- MgMnSe2 (P-4m2, tetragonal), at a pressure of 0.5 GPa: r2SCAN meta-GGA maximum spin magnetic moment on a single atom 4.264 μ_B
- NbS2 (P-3m1, trigonal): PBE+D3(BJ) lattice parameter a 3.317 Å, lattice constant c 5.721 Å, crystal density 4.784 g/cm3, mean nearest-neighbor separation 2.467 Å, shortest Nb–neighbor distance in the first coordination shell 2.467 Å, maximum distance from Nb to its first-shell neighbors 2.467 Å; vs expt.: NbS2 (P-3m1): a = 3.42, c = 5.938 Å (film, 293 K, synchrotron powder XRD); NbS2 (phase not stated): density 4.4 g/cm³
- Hf3SnO8 (Amm2, orthorhombic): DFT (PBEsol) calculated bandgap energy 3.02 eV
- Ta3CN2 (Ima2, orthorhombic): DFT-LDA calculated bandgap energy 0.00 eV
- MoSeTe (P-6m2), -3% biaxial strain in the (0001) plane: GW (G0W0 from PBE) calculated bandgap energy 0.96 eV
- MgZnO2 (Pmmn, orthorhombic), +1% (010) biaxial strain: DFT (PBEsol) atomic volume 9.7 Å3/atom
- MnSe (P4/nmm), on the lattice of FeSe: rev-vdW-DF2 calculated bandgap energy 0.00 eV; vs expt.: unstrained MnSe (NaCl type, Fm-3m): band gap 2.5 eV
- Ta2IrAl (Pmmm, orthorhombic): DFT (PBE) density of states within about 0.2 eV of the Fermi energy 0.630 states/eV per atom, mean magnitude of the group velocity on the Fermi surface 4.135 10⁵ m/s
- CsAgPb2I6 (P4/mmm): DFT-LDA (remark: doubtful: it includes the strain energy of another functional's geometry) ΔHf -0.69 eV/atom
- Li5EuIn (Pnma, orthorhombic): PBE+U magnetic moment per atom 0.00 Bohr magnetons per atom
- ZnSnPb2O4 (I4mm, tetragonal): DFT-LDA calculated smallest valence-to-conduction band gap at the same k-point 1.261 eV
- NaAuTe (P63/mmc, hexagonal): MACE-MPA-0 (machine-learned potential) atomic volume 28.0 Å3/atom; vs expt.: volume 25.54 Å³/atom (diffraction)